DFT results

crystal; space group; case; theory; remark; result; expt.
MoCs2OCl5; I4mm; F replacing O, 1 in 4; r2SCAN+D3(BJ)-ATM; -; "net spin magnetic moment per cell 5 μB; largest single-site spin moment (m_max) 1.195 μB"; -
LuH2O2Cl; Pnma; N substituting for O (site 2 of 2), 12.5% N; BLYP+D3; -; "net spin magnetic moment per cell 1 μB; largest single-site spin moment (m_max) 0.655 μB"; -
SnTiS4; P3m1; neutral Sn vacancy (site 1 of 2), 36-atom cell; r2SCAN+D3(BJ); doubtful: the moment doesn't fit the electron count, so bands are partly filled on this k-mesh; "net spin magnetic moment per cell 2.25 μB; largest single-site spin moment (m_max) 0.434 μB"; -
AgLaFr2Br6; Fm-3m; S replacing Br, 1 in 18; r2SCAN+D3(BJ)-ATM; -; "net spin magnetic moment per cell 1 μB; largest single-site spin moment (m_max) 0.309 μB"; -
Ta2VN3; P-6m2; neutral V vacancy, 24-atom cell; HSE06; -; "net spin magnetic moment per cell 1.782 μB; largest single-site spin moment (m_max) 0.832 μB"; -
baddeleyite-type titanium dioxide; -; Fe replacing Ti, 1 in 16; LDA+U; -; "net spin magnetic moment per cell 4 μB; largest single-site spin moment (m_max) 3.712 μB"; -
zinc-blende InSb; F-43m; Gd substituting for In, 25% Gd; rev-vdW-DF2+U; -; "net spin magnetic moment per cell 7 μB; largest single-site spin moment (m_max) 6.923 μB"; -
Pt4S3Se5; -; Bi replacing Pt (site 4 of 4) in a sheet, 8.33% Bi; r2SCAN; -; "net spin magnetic moment per cell 1 μB; largest single-site spin moment (m_max) 0.140 μB"; -
monocalcium aluminate; P21/m; Be replacing Al (site 2 of 2), 1 in 8; vdW-DF-cx; doubtful; "net spin magnetic moment per cell 0.378 μB; largest single-site spin moment (m_max) 0.115 μB"; -
potassium chromium disulfide; R3m; Sn replacing Cr, 1 in 7; PBEsol; -; "net spin magnetic moment per cell 17 μB; largest single-site spin moment (m_max) 2.758 μB"; -
FeHgC4N4S4; I-4; B replacing C, 25% B; r2SCAN; -; "net spin magnetic moment per cell 5 μB; largest single-site spin moment (m_max) 3.638 μB"; -
Mn; I-43m; -; PBEsol; doubtful; "net spin magnetic moment per cell 1.822 μB; largest single-site spin moment (m_max) 2.492 μB"; ordered moment 0.6 μB (for Mn)
Cs5F4Cl; C2/m; neutral F vacancy (site 1 of 2), 30-atom cell; LDA; doubtful: the moment doesn't fit the electron count, so bands are partly filled on this k-mesh; "net spin magnetic moment per cell 0.750 μB; largest single-site spin moment (m_max) 0.310 μB"; -
CrY3BeS7; P63; neutral S vacancy (site 3 of 3), 24-atom cell; r2SCAN+rVV10; not the ground state; "net spin magnetic moment per cell 8 μB; largest single-site spin moment (m_max) 3.352 μB"; -
WInO4F; C2/m; neutral W vacancy, 42-atom cell; PBEsol; -; net spin magnetic moment per cell 6 μB; -
FeVF6; R-3; Ni replacing Fe, 1 in 4; r2SCAN+rVV10; -; "net spin magnetic moment per cell 10 μB; largest single-site spin moment (m_max) 4.091 μB"; -
Zn6S3Se2Te; P3m1; Li replacing Zn (site 4 of 6), 1 in 18; HSE06; doubtful; "net spin magnetic moment per cell 0.000 μB; largest single-site spin moment (m_max) 0.091 μB"; -
VMoSe2Te2; P-6m2; Sb replacing vanadium, 1 in 4; HSE06+D3(BJ); -; "net spin magnetic moment per cell 3.792 μB; largest single-site spin moment (m_max) 1.551 μB"; -
ScUS3; Cmcm; Mn replacing Sc, 1 in 6; HISS; -; "net spin magnetic moment per cell 21.54 μB; largest single-site spin moment (m_max) 4.277 μB"; -
VHfF6; Fm-3m; Ti replacing vanadium, 1 in 4; r2SCAN; -; "net spin magnetic moment per cell 11 μB; largest single-site spin moment (m_max) 2.421 μB"; -
K2FeGeTe4; I-42m; Ag substituting for Fe, 1 in 4; r2SCAN+rVV10; -; "net spin magnetic moment per cell 13 μB; largest single-site spin moment (m_max) 3.612 μB"; -
scandium vanadate; P2/c; neutral vanadium vacancy, 48-atom cell; r2SCAN+D3(BJ); -; "net spin magnetic moment per cell 5 μB; largest single-site spin moment (m_max) 1.295 μB"; -
tau-MnAl; P4/mmm; Cd substituting for Al, 1 in 16; r2SCAN+rVV10; doubtful; net spin magnetic moment per cell 45.3 μB; -
Al4GaP2As3; R3m; Cd replacing Ga, 1 in 4; r2SCAN+D3(BJ); doubtful: the moment doesn't fit the electron count, so bands are partly filled on this k-mesh; "net spin magnetic moment per cell 0.556 μB; largest single-site spin moment (m_max) 0.092 μB"; -